DFT results

Calculations on Zn2CdMgS4 (Pm) with PET-MAD-S 1.6 (machine-learned potential) (remark: without LO-TO splitting) yield a highest phonon wavenumber at q = 0 (without LO–TO splitting) of 360 cm-1.

Experimentally, LiNbO3 (R-3) has a highest zone-centre phonon of 738 cm⁻¹ (powder, Raman scattering). Calculations on ferroelectric LiNbO3 (R3c) with PBEsol (remark: without LO-TO splitting) yield a highest phonon wavenumber at q = 0 (without LO–TO splitting) of 877 cm-1.